SevenNet-0 (machine-learned potential) gives rutile GeO2 a volume per atom of 9.7 Å^3/atom. Experimentally, it has a volume of 9.20 Å³/atom (diffraction).
DFT-PBEsol gives HfGeO4 in Cmmm a volume per atom of 10.9 Å^3/atom. As measured, HfGeO4 (I41/a) has a volume of 10.34 Å³/atom (diffraction).
DFT-PBEsol gives cubic Laves phase Au2Pb a volume per atom of 21.2 Å^3/atom. Experimentally, it has a volume of 20.75 Å³/atom (diffraction).
DFT-PBE gives YSc6AlN8 in C2/m, monoclinic (uniaxially strained by +0.8% along [001]) a volume per atom of 11.7 Å^3/atom.